formula, space group, measured, theory, calculated lowest direct bandgap [eV]
Ga2AlN3, P3m1, "Ga2AlN3 (alloy, P63mc): band gap = 4.09 eV (film, photoluminescence peak)", B3LYP, 4.286